Calculated properties

Calculations on CsAgBr2 [R-3m] with r²SCAN+rVV10+SOC yield a volume of 32.6 A^3/atom. When CsAgBr2 (Cmcm) is measured, the volume is 33.86 Å³/atom (diffraction). With r²SCAN, we obtain for Zn2NiSc3 [P4/mmm] a volume of 17.5 A^3/atom. Calculations on Mn3FeB2 [Fmm2] (+2% isotropic strain within the (001) plane) with rMS-RPBEl yield a volume of 8.7 A^3/atom. With TM, we obtain for AgB [P-3m1] a formation energy from the elements of 0.45 eV/atom. Calculations on SnSiO4 [Cmmm] with HSE06 yield a computed smallest direct gap of 4.105 eV. Calculations on Be6S5O [P31m] (+0.8% isotropic strain within the (0001) plane) with r²SCAN yield a volume of 13.1 A^3/atom. Calculations on Al2InAsSb2 [P3m1] with PET-MAD-S 1.6 (machine-learned potential) (remark: without LO-TO splitting) yield a highest optical phonon frequency at Γ of 330 cm⁻¹. Calculations on GeSi5 [Imm2] (uniaxial strain ε = -1.5% along [010]) with GFN1-xTB (tight binding) yield a volume of 22.2 A^3/atom.